Simulation summary

r2SCAN meta-GGA run on MgCu2WO6 [R3] (remark: without LO-TO splitting) finished: highest-frequency Γ mode without LO–TO splitting = 822 cm-1
DFT (PBEsol) run on H2 Hf1 Se1 [I4mm, tetragonal] finished: lowest optical-branch frequency at the BZ center (negative for an imaginary mode) = 169.3 cm-1, relative permittivity εr (electronic contribution, averaged over directions) = 9.960, n∞ (orientational average) = 3.156
PET-MAD-S 1.6+D3(BJ) (machine-learned potential) run on ordered Sc₀.₂₅Ga₀.₅Al₀.₂₅N [I4̄, tetragonal] finished: bulk modulus K = 183 GPa
HSE06 hybrid DFT run on C2 N1 V1 W2 [Amm2, orthorhombic] finished: V/N = 9.7 Å^3/atom
HSE06 hybrid DFT run on C2 Ge1 S1 Ti4 [P6̄m2, hexagonal], cell parameters taken from Hf₄GeC₂S finished: calculated E_gap = 0.00 eV
OFR2 run on Pt3 Ta1 [Pm3̄m, cubic] finished: DOS within ~0.2 eV of EF = 1.261 states/eV per atom, average vF = 2.553 10⁵ m/s
BLYP run on PtGe [P4/nmm] finished: DOS within ~0.2 eV of EF = 0.257 states/eV per atom, average vF = 6.741 10⁵ m/s
r2SCAN+SOC run on Sc1 Zn2 Zr1 [P4/mmm, tetragonal] finished: calculated E_gap = 0.00 eV
MACE-MPA-0 (machine-learned potential) run on Ag4 Ca1 Mg1 [F4̄3m, cubic] finished: V/N = 21.3 Å^3/atom
DFT (PBEsol) run on F6 Mo1 Na1 Tl2 [Fm3̄m, cubic] (remark: without LO-TO splitting) finished: highest-frequency Γ mode without LO–TO splitting = 527 cm-1
DFT (PBEsol) run on Ba1 Ga1 Pt1 Zn2 [I4mm, tetragonal] finished: lowest optical-branch frequency at the BZ center (negative for an imaginary mode) = 57.35 cm-1
DFT (PBEsol) run on As1 Ga1 O4 [I4̄, tetragonal] finished: V/N = 16.2 Å^3/atom [expt.: As1 Ga1 O4 (P3121): volume 13.63 Å³/atom (293 K, diffraction)]
HSE06 hybrid DFT run on Ni2 Si2 Ta1 [I4/mmm, tetragonal] finished: V/N = 12.6 Å^3/atom
HSE06 hybrid DFT run on ZrNb2 [Cmcm] finished: calculated E_gap = 0.00 eV
r2SCAN-L run on As1 B6 N2 P2 Sb1 [P1, triclinic] finished: hole effective mass (harmonic mean over directions) = 0.469 m₀
r2SCAN meta-GGA run on As1 Mo1 P2 Ta2 [Amm2, orthorhombic] finished: DOS within ~0.2 eV of EF = 0.447 states/eV per atom, orientationally averaged unscreened plasma frequency = 3.648 eV, product of resistivity and electron mean free path, averaged over directions = 15.84 10⁻¹⁶ Ω m²
PET-OMat-S+D3(BJ) (machine-learned potential) run on ordered Mg₀.₁₂₅Cd₀.₂₅Zn₀.₆₂₅Te [P3m1, trigonal] finished: elastic stiffness coefficient c44 = 13.52 GPa, polycrystalline Poisson's ratio ν (Hill average) = 0.333, longitudinal wave velocity of the polycrystalline aggregate = 3.451 km s⁻¹, S-wave velocity of the polycrystalline material = 1.726 km s⁻¹, θD from the mean sound velocity = 184.8 K
vdW-DF3-opt2 run on ordered GaP₀.₂₅As₀.₂₅Sb₀.₅ [Pmm2, orthorhombic] finished: formation energy per atom = -0.19 eV per atom
DD-RSH-CAM run on Al4 N3 P1 [Cm, monoclinic] finished: calculated minimum direct band gap = 1.591 eV
DFT (PBEsol) run on N1 Ta1 [I4₁md, tetragonal], (001) biaxial strain, ε = +1.6% finished: strain energy = 13.73 meV/atom, ⟨σ∥⟩ (tension positive) = 13.08 GPa
DFT (PBEsol) run on Ca2 Ga1 O6 Sb1 [C2/m, monoclinic] finished: CBM effective mass = 0.42 m₀
HSE06 hybrid DFT run on Cu1 Sn1 Y1 [P4/nmm, tetragonal] finished: V/N = 22.1 Å^3/atom
PET-OMat-S (machine-learned potential) run on Zr4Te3Se [I4mm] (remark: doubtful: it includes the strain energy of another functional's geometry) finished: formation energy per atom = -0.96 eV per atom
mTASK run on Cl4 Rb3 Tl1 [I4/mmm, tetragonal] finished: hole effective mass (harmonic mean over directions) = 0.813 m₀
PET-OMat-S (machine-learned potential) run on Ni2SiO4 [Fd-3m], -1.5% biaxial strain in the (111) plane (remark: without LO-TO splitting) finished: highest-frequency Γ mode without LO–TO splitting = 824 cm-1 [expt.: unstrained Ni2SiO4 (spinel, Fd-3m): highest zone-centre phonon 849 cm⁻¹ (Raman)]
HSE06+BSE run on Ca3 Mo1 O6 [R3, rhombohedral] finished: binding energy Eb of the lowest-energy direct exciton = 1.677 eV, lowest optically allowed excitonic transition energy = 3.125 eV
PET-OMAD-S (machine-learned potential) run on Cu1 Na1 S1 [P6₃/mmc, hexagonal] finished: G_Hill = 24.33 GPa, E_VRH = 62.40 GPa, elastic stiffness coefficient c11 = 137.9 GPa, elastic stiffness coefficient c12 = 67.49 GPa, elastic stiffness coefficient c13 = 20.59 GPa, elastic stiffness coefficient c33 = 40.10 GPa
DFT (PBEsol) run on Al2 Ca1 Cd2 Se6 [P1, triclinic] finished: lowest optical-branch frequency at the BZ center (negative for an imaginary mode) = 39.19 cm-1, relative permittivity εr (electronic contribution, averaged over directions) = 5.995, n∞ (orientational average) = 2.449
HSE06 hybrid DFT run on Ba1 Si2 [P6/mmm, hexagonal] (remark: without LO-TO splitting) finished: highest-frequency Γ mode without LO–TO splitting = 448 cm-1 [expt.: Ba1 Si2 (orthorhombic, Pnma): highest zone-centre phonon 486 cm⁻¹ (film, Raman microscopy)]
HSEsol+SOC run on As2 C2 Mo1 Ti3 [P3m1, trigonal] finished: calculated E_gap = 0.00 eV
SG4 run on Al1 As1 Ga6 Sb6 [Imm2, orthorhombic], uniaxially strained by -0.5% along [100] finished: calculated minimum direct band gap = 0.244 eV
HSE06 hybrid DFT run on Cu1 Mo1 Ni2 [Pmm2, orthorhombic] finished: DOS within ~0.2 eV of EF = 0.602 states/eV per atom, average vF = 3.965 10⁵ m/s